Computed values

formula  symmetry  case  method  remark  result  observed
HfTi2SrO6  P4/mmm  -  DFT-PBEsol  -  volume 11.3 Å³/atom  -
HfSrS3  Cmcm  -  DFT (r2SCAN)  -  ρ 5.129 g/cm^3; nearest-neighbor distance averaged over all atoms 2.615 Å; a 9.703 Å; b 9.788 Å; c-axis length 9.880 Å; average nearest-neighbor distance at the 2-coordinate S site 2.516 Å  -
CrVO4-type VInO4  -  -  PET-MAD-S 1.6+D3(BJ) (machine-learned potential)  -  volume 13.4 Å³/atom  volume = 13.53 Å³/atom (diffraction)
ordered AlTe0.5Se0.5  P63mc  -  GW (G0W0 from HSE06)  -  computed VBM–CBM gap 2.23 eV  -
ordered Mg0.5Cd0.5Te  P-4m2  -  LMBJ  -  hole effective mass m_h* harmonically averaged over directions 0.441 m0  -
C17H22B10  P-1  at 1.5 GPa  DD-RSH-CAM  -  computed VBM–CBM gap 3.44 eV  -
Sc4NiZnAlGa  R3m  -  DFT-PBEsol  -  volume 17.7 Å³/atom  -
Cu2ZnSnSe2Te2  C2  -  PET-MAD-S 1.6 (machine-learned potential)  -  bulk modulus 54 GPa  -
InScS2  P63/mmc  -  hybrid DFT (HSE06)  -  formation energy per atom -1.47 eV atom⁻¹  -
ordered GeS1.5Se0.5  -  two-dimensional crystal  DFT (LDA)  -  E_vac − E_CBM 6.04 eV  -
CdMg2Br6  C2/m  -  PET-OMat-S+D3(BJ) (machine-learned potential)  -  lowest optical phonon frequency at Γ (imaginary shown as negative) 41.77 cm⁻¹  -
CuPd6  R-3  -  PET-MAD-S 1.6 (machine-learned potential)  -  G_VRH 43.46 GPa; isotropic Young's modulus in the Voigt–Reuss–Hill (VRH) scheme 120.1 GPa; single-crystal elastic constant C11 245.4 GPa; single-crystal elastic constant C12 140.2 GPa; single-crystal elastic constant C13 124.0 GPa; single-crystal elastic constant C33 259.1 GPa  -
AlZnAgSe3  Cm  Cm order with 57% unlike pairs  GAM  doubtful: it includes the strain energy of another functional's geometry  energy relative to the Cm ordering with 71% unlike pairs 10.11 meV per atom  -
Fe3As  P63/mmc  -  MACE-MPA-0 (machine-learned potential)  without LO-TO splitting  highest phonon wavenumber at q = 0 (without LO–TO splitting) 196 cm⁻¹  -
SnCs2Cl5Br  I4mm  on the lattice of Cs2GeCl5Br  mBEEF  -  electron effective mass m* 0.62 m0  -
Al7CoTa2Ti2  Imm2  -1.5% biaxial strain in the (001) plane, other dimensions held  SOGGA  -  computed VBM–CBM gap 0.00 eV  -